Calculated properties

Crystal; Space group; System; Theory; Remark; Result; measured
CuAg2VS3Se; Cm; -; DFT (PBEsol); -; "calculated density 4.483 g/cm3; average nearest-neighbour interatomic distance 2.305 Å; lattice constant a 8.182 Å; b lattice parameter 8.375 Å; c-axis lattice parameter 5.466 Å; β angle of the conventional unit cell 91.98 °"; -
magnesium lanthanum iron antimonide (MgLaFe2Sb2); P-3m1; -; MS0; -; magnetic moment 0.7 Bohr magnetons per atom; -
NbPd2Al intermetallic; P6_3/mmc; on the lattice of HfPd2Al; r2SCAN meta-GGA; -; electronic DOS in a window of about ±0.2 eV centered on the Fermi energy 0.757 states/eV per atom; -
CoZn6Pd intermetallic; P4/mmm; -; LDA (VWN); -; electronic DOS in a window of about ±0.2 eV centered on the Fermi energy 0.507 states/eV per atom; -
cesium calcium bismuth oxide (CsCa2BiO5); Immm; -; HSE06 hybrid DFT; -; "calculated density 5.776 g/cm3; average nearest-neighbour interatomic distance 2.241 Å; lattice constant a 4.233 Å; b lattice parameter 6.237 Å; c-axis lattice parameter 10.93 Å; ⟨d⟩ from the Cs site to its 10 NNs 3.161 Å"; -
1T-vanadium ditelluride; P-3m1; -1.5% biaxial strain in the (0001) plane; MS0; -; "electronic DOS in a window of about ±0.2 eV centered on the Fermi energy 0.456 states/eV per atom; avg. Fermi velocity v_F 3.216 10⁵ m/s; DOS spin polarization near E_F 61.10 %; largest atomic spin magnetic moment 1.510 μB"; -
CaGeSe2O8; R-3m; on the lattice of CaGeS2O8; DFT (PBEsol); -; electron band mass 0.44 m₀; -
Cr2Ir3Zn intermetallic; P4/mmm; -; MACE-MPA-0 (machine-learned potential); without LO-TO splitting; highest optical phonon frequency at Γ 286 cm-1; -
In6P3BiSb2; P3m1; -; PET-MAD-S 1.6 (machine-learned potential); -; average volume per atom 31 Å³ per atom; -
NbAu3Zn2 intermetallic; P4/mmm; -; DFT (PBEsol); -; formation energy -0.2 eV/atom; -
MgTaAu6 intermetallic; P4/mmm; +2.4% biaxial strain in the (100) plane; PET-MAD-S 1.6 (machine-learned potential); -; "strain energy per atom 3.769 meV per atom; half-trace of the in-plane stress tensor (compression negative) 1.238 GPa"; -
strontium calcium magnesium chloride (Sr2CaMgCl8); Cmmm; +2% biaxial strain in the (100) plane; PBEsol+D3(BJ); -; theoretical E_g^dir 4.701 eV; -
Na2MgCl2Br2; Cmmm; -; HSE06 hybrid DFT; -; theoretical E_g^dir 5.850 eV; -
potassium yttrium nickel chloride (KYNiCl6); P312; -; PET-OMat-S (machine-learned potential); -; "G_VRH 7.80 GPa; Young's modulus E in the Hill approximation 20.33 GPa; elastic modulus C11 39.19 GPa; elastic modulus C12 16.87 GPa; elastic modulus C13 11.05 GPa; elastic modulus C33 16.60 GPa"; -
Mg2LaSmCu4 intermetallic; P-6m2; +1% uniaxial strain along [0001]; MACE-MPA-0 (machine-learned potential); -; "strain energy per atom 0.239 meV per atom; longitudinal stress in uniaxial tension (+) or compression (−) 0.361 GPa"; -
delafossite copper gallium oxide; R-3m; +2.25% shear strain between [1-100] and [0001]; B3LYP; -; theoretical E_g^dir 4.096 eV; CuGaO2 (Pna21): optical gap = 1.47 eV (at an unstated temperature, by diffuse reflectance, on a powder)